r2SCAN predicts that K2CoVF8 (#67) has a largest atomic spin magnetic moment of 2.830 μB.
HSE06 predicts that Sn11VO24 (#25) has a largest atomic spin magnetic moment of 0.595 μB.
BLYP predicts that NiO (R-3m) (+1% biaxial strain in the (0001) plane) has a largest atomic spin magnetic moment of 1.336 μB. In the lab, unstrained NiO (rhombohedral, R-3m) shows an ordered moment of 2 μB (for Ni, neutron diffraction).
rev-vdW-DF2 predicts that ReAg2Cl6 (#148) (-0.8% biaxial strain in the (0001) plane) has a largest atomic spin magnetic moment of 2.257 μB, an energy relative to the unstrained structure of 0.664 meV atom⁻¹ and a half-trace of the in-plane stress tensor (compression negative) of -0.410 GPa.
r2SCAN gives HfV3O8 (Pm) a largest atomic spin magnetic moment of 0.777 μB.
PBE gives Eu3GaO (#221) (-1.5% uniaxial strain along [111]) a largest atomic spin magnetic moment of 6.592 μB, an energy relative to the unstrained structure of 1.363 meV atom⁻¹ and a σ_uniaxial (tensile > 0) of -1.106 GPa.
vdW-DF-cx gives Ti2Cl3I3 (#6) a largest atomic spin magnetic moment of 0.001 μB.
r2SCAN predicts that GeMnFe3O7 (#173) has a largest atomic spin magnetic moment of 3.660 μB.
PBE+U gives Li2GdCu9 (P4/mbm) a largest atomic spin magnetic moment of 6.940 μB.
r2SCAN predicts that Ni3AuO4 (#105) has a largest atomic spin magnetic moment of 1.070 μB.
r2SCAN gives thortveitite-type Mn2P2O7 (#12) (+1% biaxial strain in the (100) plane, other dimensions held) a largest atomic spin magnetic moment of 4.576 μB.
rSCAN predicts that MnO2 (#205) (spins alternating (001) planes) has a largest atomic spin magnetic moment of 2.744 μB. As measured, MnO2 (P42/mnm) has an ordered moment of 2.34 μB (for Mn).
LDA+U gives CrVO4-type PVO4 (Cmcm) (spins alternating (001) planes) a largest atomic spin magnetic moment of 1.840 μB. When PVO4 (Cmcm) is measured, the ordered moment is 0.8 μB (for V, 2 K, neutron powder diffraction).
LDA+U gives FeTaO2S2 (P2/m) a largest atomic spin magnetic moment of 3.665 μB.
PBE gives TaV6Sn6 (#191) a largest atomic spin magnetic moment of 0.000 μB.
PBE gives VZnAl4 (#182) a largest atomic spin magnetic moment of 1.340 μB.
PBE+U predicts that KMgCrF6 (Imma) has a largest atomic spin magnetic moment of 2.910 μB.
PBE gives α-FePO4 (P3121) (remark: not the ground state) a largest atomic spin magnetic moment of 3.633 μB. In experiments on FePO4 (Pnma), the ordered moment is 4.15 μB (for Fe, at 2 K, by neutron diffraction, on a powder).
r2SCAN gives Ag8CrO6 (#185) a largest atomic spin magnetic moment of 1.540 μB.
PBE predicts that a sheet of VSTe has a largest atomic spin magnetic moment of 1.139 μB.
HSE06 predicts that an isolated sheet of MnSb2Se2Te2 has a largest atomic spin magnetic moment of 4.427 μB.
PBE+U predicts that Gd3Fe2AlGe2 (Cmcm) has a largest atomic spin magnetic moment of 7.050 μB.
PBE predicts that MnHgSe2 (#8) (+1% uniaxial strain along [001]) has a largest atomic spin magnetic moment of 4.108 μB, an energy relative to the unstrained structure of 0.336 meV atom⁻¹ and a σ_uniaxial (tensile > 0) of 0.393 GPa.
PBE predicts that V4Cu2C (#227) has a largest atomic spin magnetic moment of 0.000 μB.
r2SCAN predicts that KMnCrF6 (Imma) has a largest atomic spin magnetic moment of 4.600 μB.
PBE gives MnZn4S5 (P3m1) a largest atomic spin magnetic moment of 4.198 μB.
PBE+U gives EuAg4Cd8 (#139) a largest atomic spin magnetic moment of 6.760 μB.
PBE+U predicts that Ag2NiGaF7 (#74) has a largest atomic spin magnetic moment of 1.840 μB.
PBEsol predicts that Mn2SiTeO7 (#8) (-1.6% biaxial strain in the (001) plane) has a largest atomic spin magnetic moment of 3.638 μB, an energy relative to the unstrained structure of 3.968 meV atom⁻¹ and a half-trace of the in-plane stress tensor (compression negative) of -3.179 GPa.
r2SCAN predicts that KRb3Ni2O4 (#38) (+2.4% biaxial strain in the (001) plane) has a largest atomic spin magnetic moment of 1.280 μB.
SCAN predicts that Y2Mn2O7 (#227) (+0.75% biaxial strain in the (001) plane) has a largest atomic spin magnetic moment of 2.797 μB.
r2SCAN predicts that cubic perovskite SrMnO3 (remark: not the ground state) has a largest atomic spin magnetic moment of 2.724 μB. Experiment gives it an ordered moment of 2.6 μB (cubic, for Mn, 77 K).